{"compound": "orthorhombic AgIrSrBa", "space_group": "Pmmn, orthorhombic", "method": "DFT-PBE", "ΔEf [eV/atom]": -0.1}
{"compound": "CdSeO4", "space_group": "Pmn21", "method": "DFT-r2SCAN", "ΔEf [eV/atom]": -1.0, "expt.": "CdSeO4 (phase not stated): formation enthalpy -633 kJ/mol (single crystal, 298 K)"}
{"compound": "tetragonal PtIrCsSb2", "space_group": "I-4m2, tetragonal", "method": "r2SCAN+rVV10", "ΔEf [eV/atom]": -0.4}
{"compound": "orthorhombic K2ZrF6 (potassium fluorozirconate)", "space_group": "Pmn2_1, orthorhombic", "method": "DFT-r2SCAN", "ΔEf [eV/atom]": -3.7}
{"compound": "AlTi2N MAX phase", "method": "DFT-r2SCAN", "ΔEf [eV/atom]": -1.3}
{"compound": "monoclinic SnAl2Se4", "space_group": "C2, monoclinic", "method": "vdW-DF-cx", "ΔEf [eV/atom]": -0.7}
{"compound": "AlOCl", "space_group": "Pmmn", "method": "r2SCAN+D4", "ΔEf [eV/atom]": -2.7, "expt.": "formation enthalpy -794.8 kJ/mol (powder, 298 K, solution calorimetry)"}
{"compound": "orthorhombic VCuK2Se4", "space_group": "Fddd, orthorhombic", "method": "r2SCAN+rVV10", "ΔEf [eV/atom]": -1.0}
{"compound": "monoclinic ZnBi2F8", "space_group": "C2/m, monoclinic", "method": "DFT-r2SCAN", "ΔEf [eV/atom]": -2.6}
{"compound": "sodalite-type Mg4P6N12S", "method": "DFT-r2SCAN", "ΔEf [eV/atom]": -1.0}
{"compound": "tetragonal Rh2V2Mg", "space_group": "I4/mmm, tetragonal", "method": "DFT-PBEsol", "ΔEf [eV/atom]": -0.4}
{"compound": "rhombohedral AgBiTe2 (silver bismuth telluride)", "space_group": "R-3m, rhombohedral", "method": "r2SCAN+rVV10", "ΔEf [eV/atom]": -0.2}